PET-OMAD-S (machine-learned potential) gives the (110) facet of orthorhombic Si3C2Ge in C222_1, no. 20 (film 13.7 angstroms in thickness) an E_surf of 1.46 J m-2.
PBE+D4 predicts that rhombohedral Li4SSe in R-3m, no. 166 has a frequency of the lowest Γ-point optical mode (negative values denote imaginary frequencies) of 112.8 cm^-1.
DFT (r2SCAN) predicts that monoclinic Al5In2AsP6 in Cm, no. 8 has an enthalpy of formation of -0.61 eV atom⁻¹.
optB88-vdW predicts that an isolated sheet of monoclinic MoW3S6Se2 in Cm, no. 8 (2 ML) has a hole conductivity effective mass (directional harmonic mean) of 0.942 m_e.
DFT (PBEsol) gives the (100) facet of monoclinic Zn2MgO3 in C2, no. 5 (film 4.8 angstroms in thickness) an ionization potential of 5.49 eV.
PBE+D3(BJ) predicts that 3R-WS2 in R3m has an atomic volume of 17.4 A^3/atom. In the lab, WS2 (R3m) shows a volume of 17.74 Å³/atom (diffraction).
DFT (PBE) predicts that rhombohedral AlInO3 in R32, no. 155 has a density ρ of 5.778 g/cc, a nearest-neighbor distance averaged over all atoms of 1.993 angstrom, a cell parameter a of 5.238 angstrom, a c-axis lattice parameter of 13.77 angstrom and an average distance from In to its 6 nearest neighbors of 2.200 angstrom.
MACE-MPA-0 (machine-learned potential) predicts that a Pb substitutional on In (Pb_In) (site 2 of 2) in trigonal Ga2InN3 in P3m1, no. 156 (substituted fraction x = 1/6) has a substitution energy of 1.95 eV.
DFT (PBEsol) predicts that the (11-20) facet of trigonal GaCaLiAs2 in P3m1, no. 156 (film 4.2 angstroms in thickness) has an E_surf of 0.60 J m-2.
revPBE predicts that tetragonal NbScSrBaO6 in P4/nmm, no. 129 (remark: doubtful: it includes the strain energy of another functional's geometry) has an enthalpy of formation of -3.05 eV atom⁻¹.
HSE06@PBE predicts that the (110) facet of tetragonal GeS2 in I-42d, no. 122 (film 13.8 angstroms in thickness) has an electron affinity χ of 4.30 eV.
DFT (PBEsol) gives the (100) facet of monoclinic AlGa2In3P6 in C2, no. 5 (film 12.0 angstroms in thickness) a nearest-neighbor distance averaged over all atoms of 2.395 angstrom, an extent of the slab's atomic coordinates along the surface normal of 10.62 angstrom and a smallest interatomic separation of 2.325 angstrom.
DFT (PBE) gives the (11-20) facet of rhombohedral Pb2SSe in R-3m, no. 166 (film 8.5 angstroms in thickness) (remark: doubtful: it includes the strain energy of another functional's geometry) an E_surf of 0.23 J m-2.
DFT (PBE) gives the (110) facet of B2 AuLu in Pm-3m, no. 221 (film 5.0 angstroms in thickness) a work function of 3.49 eV.
DFT (PBEsol) gives PdPtGe in Pm an average distance from Ge to its 9 nearest neighbors of 2.595 angstrom.
HSE06@PBE predicts that the (110) facet of tetragonal ZnMgO2 in P4/mmm, no. 123 (film 8.5 angstroms in thickness) has an ionization potential of 5.87 eV.
hybrid DFT (HSE06) predicts that a neutral S-on-Mo antisite (S_Mo) in a sheet of MoS2 (supercell size: 36 atoms) has a calculated widest DOS gap near the Fermi level EF of 0.924 eV and a calculated E_gap (HOMO-LUMO) of 0.924 eV.
PET-OMat-S (machine-learned potential) gives rhombohedral Ga2TeSe in R-3m, no. 166 an atomic volume of 23.8 A^3/atom.
DFT (PBE) predicts that an As substitutional on O (As_O) in sinoite (Si2N2O) (substituted fraction x = 1/6) has a total spin magnetic moment of the cell of 1 Bohr magnetons and a maximum atom-resolved spin moment of 0.922 Bohr magnetons.
revPBE predicts that the (11-20) facet of rhombohedral CdSiP2 in R3m, no. 160 (film 5.9 angstroms in thickness) has a work function of 5.08 eV.
DFT (LDA) predicts that NaCrS2 in P-3m1 (remark: doubtful: it includes the strain energy of another functional's geometry) has an enthalpy of formation of -1.08 eV atom⁻¹.
PBEsol+D3(BJ) gives Bi7As in R3m (remark: doubtful: it includes the strain energy of another functional's geometry) a ΔE_mix vs. R-3m Bi and R-3m As of 30.76 meV per atom.
SevenNet-l3i5 (machine-learned potential) gives cubic Ba2AgLiF6 in Fm-3m, no. 225 an enthalpy of formation of -3.00 eV atom⁻¹.
DFT (PBEsol) gives a neutral Ni-on-Pt antisite (Ni_Pt) in L12-ordered Pt3Ni (Pt-rich limit, 32-atom supercell) (remark: doubtful) an E_form of 0.39 eV.
DFT (LDA) gives the (010) facet of MnP-type NiGe (film 5.1 angstroms in thickness) an E_surf of 1.80 J m-2.
r2SCAN0+D4 gives a neutral vacant Cd site (Va_Cd) in trigonal ZnCdMgO3 in P3m1, no. 156 (supercell size: 24 atoms) a calculated widest DOS gap near the Fermi level EF of 2.063 eV, a calculated E_gap (HOMO-LUMO) of 0.942 eV, a total spin magnetic moment of the cell of 2 Bohr magnetons and a maximum atom-resolved spin moment of 0.413 Bohr magnetons.
EAM (force field) gives L12 Au3Ag a Hill shear modulus of 32.22 GPa, a modulus of elasticity (Hill average) of 90.43 GPa and a ΔE_mix vs. Fm-3m Au and Fm-3m Ag of -3.974 meV per atom.
PET-MAD-S 1.6 (machine-learned potential) gives Na substituting for Sn in Pb2SnSe2Te in C2/m (1 in 5) a substitution energy of -1.75 eV.
PET-MAD-S 1.6 (machine-learned potential) predicts that a neutral vacant Te site (Va_Te) (site 3 of 4) in trigonal Mo3WSe4Te4 in P3m1, no. 156 (relative to the pure elements, supercell of 36 atoms) (remark: doubtful: it includes the strain energy of another functional's geometry) has an E_form of 2.35 eV.
DFT (r2SCAN) gives the (110) facet of tetragonal NbP in I4_1md, no. 109 (film 5.9 angstroms in thickness) a nearest-neighbor distance averaged over all atoms of 2.459 angstrom, an extent of the slab's atomic coordinates along the surface normal of 4.837 angstrom and a smallest interatomic separation of 2.368 angstrom.
DFT (LDA) gives a Sb substitutional on Se (Sb_Se) in rhombohedral GaInSeTe in R3m, no. 160 (at a (0001) biaxial strain of -2.4% (ordered structure's axes), site fraction 1/7) (remark: doubtful: it includes the strain energy of another functional's geometry) a substitution energy of 1.47 eV.
DFT (PBE) predicts that orthorhombic CuNiCoIr in Pmm2, no. 25 has an enthalpy of formation of 0.07 eV atom⁻¹.